{"formula": "α-tungsten", "xc": "DFT (PBE)", "B0 [GPa]": 304, "observed": "bulk modulus 311 GPa (bcc)"}
{"formula": "Mo3Co", "sg": "Pm-3n", "xc": "DFT (r2SCAN)", "net spin moment [μB per atom]": 0.56}
{"formula": "orthorhombic Se2Ta3", "sg": "Aem2, No. 39", "xc": "MACE-MPA-0 (machine-learned potential)", "mean atomic volume [Å3/atom]": 22.8}
{"formula": "beta-LiPb", "sg": "Pm-3m, No. 221", "xc": "DFT (PBE)", "electronic DOS in a window of about ±0.2 eV centered on the Fermi energy [states/eV per atom]": 0.356, "Fermi-surface average of vF [10⁵ m/s]": 13.67, "G_VRH [GPa]": 12.81, "Hill-averaged Young's modulus [GPa]": 33.89, "elastic stiffness c11 [GPa]": 46.05, "elastic stiffness c12 [GPa]": 24.79}
{"formula": "tetragonal LuNbO8Si2", "sg": "I-4m2, No. 119", "xc": "DFT (PBEsol)", "ΔEf [eV/atom]": -3.06}
{"formula": "monoclinic HfO8TiV2", "sg": "Pm, No. 6", "case": "(010) in-plane biaxial strain of +1.6%", "xc": "DFT (PBEsol)", "mean atomic volume [Å3/atom]": 17.3}
{"formula": "hexagonal InLa2", "sg": "P63/mmc, No. 194", "xc": "DFT (PBEsol)", "mean atomic volume [Å3/atom]": 30.9}
{"formula": "trigonal Ni5Te8", "sg": "P-3m1, No. 164", "case": "(11-20) in-plane biaxial strain of +1.6%", "xc": "PET-OMat-S (machine-learned potential)", "mean atomic volume [Å3/atom]": 22.0}
{"formula": "cubic samarium monotelluride", "sg": "Fm-3m, No. 225", "xc": "DFT (r2SCAN)", "net spin moment [μB per atom]": 2.95}
{"formula": "InGaTe2", "sg": "R3m", "xc": "PBE+D3(BJ)", "mean atomic volume [Å3/atom]": 32.1}
{"formula": "Co2PtNiGe8", "sg": "C2/m", "case": "-0.8% biaxial strain in the (001) plane", "xc": "DFT (r2SCAN)", "distance from Pt to its farthest first-shell neighbor [angstrom]": 2.593, "(001) out-of-plane strain [%]": 0.890}
{"formula": "α-NaOH", "sg": "Cmcm", "case": "+4.5% biaxial strain in the (001) plane, other dimensions held", "xc": "DFT (PBEsol)", "effective mass of electrons [m_e]": 0.48}
{"formula": "GeSi2N4", "sg": "P21/m", "case": "+1% biaxial strain in the (010) plane", "xc": "DFT (PBEsol)", "effective mass of electrons [m_e]": 0.43}
{"formula": "rhombohedral germanium carbide", "sg": "R-3m, No. 166", "xc": "DFT (PBE)", "mean atomic volume [Å3/atom]": 12.6}
{"formula": "orthorhombic BGa2P3", "sg": "Imm2, No. 44", "case": "under 5 GPa", "xc": "PBE+D4", "theoretical electronic band gap [eV]": 0.74}
{"formula": "rhombohedral C2SiZr", "sg": "R3m, No. 160", "xc": "DFT (PBE)", "mean atomic volume [Å3/atom]": 13.4}
{"formula": "orthorhombic FeGdPt", "sg": "Imma, No. 74", "case": "(001) in-plane biaxial strain of +1.2%", "xc": "DFT (PBE)", "unit cell dimension a [angstrom]": 5.148, "lattice parameter b [angstrom]": 5.638, "c-axis length [angstrom]": 7.496, "density ρ [g cm⁻³]": 12.46, "average nearest-neighbor distance [angstrom]": 2.768, "minimum distance from Gd to its nearest neighbors [angstrom]": 3.056}
{"formula": "orthorhombic CuSn4", "sg": "Ccce, No. 68", "case": "(010) in-plane biaxial strain of +1.5%", "xc": "DFT (r2SCAN)", "mean biaxial stress (tension positive) [GPa]": 1.858}
{"formula": "rhombohedral HfSe8Sn3", "sg": "R-3m, No. 166", "case": "in the HfSn3S8 lattice", "xc": "DFT (PBE)", "average nearest-neighbor distance [angstrom]": 2.674, "mean distance between the selenium site and the 3 closest atoms [angstrom]": 2.694}
{"formula": "FeCo3PdNi3", "sg": "P-4m2", "case": "+2.4% uniaxial strain along [001]", "xc": "PW91", "net spin moment [μB per atom]": 1.21}
{"formula": "SeTeW", "case": "2D form", "xc": "DFT (r2SCAN)", "remark": "without LO-TO splitting", "highest Γ-point phonon frequency [cm⁻¹]": 282}
{"formula": "wurtzite magnesium telluride", "sg": "P63mc, No. 186", "xc": "DFT (PBEsol)", "mean atomic volume [Å3/atom]": 33.4, "observed": "volume 33.00 Å³/atom (diffraction)"}
{"formula": "rhombohedral BaGa2O6Zr", "sg": "R32, No. 155", "xc": "PBE0@PBE", "theoretical minimum direct energy gap [eV]": 5.173}
{"formula": "orthorhombic InSn", "sg": "Cmme, No. 67", "case": "(100) in-plane biaxial strain of -1.5%", "xc": "DFT (PBE)", "remark": "doubtful", "strain energy [meV atom⁻¹]": 0.951}